Calculated properties

MACE-MPA-0 (machine-learned potential) run on BaSi2 (P6/mmm) (remark: without LO-TO splitting) finished: highest zone-center phonon = 304 cm⁻¹; vs observed: BaSi2 (orthorhombic, Pnma): highest zone-centre phonon 486 cm⁻¹ (film, Raman microscopy)
PET-OMat-S (machine-learned potential) run on tetragonal Al2Mo3W3 (P-4m2) finished: bulk modulus = 225 GPa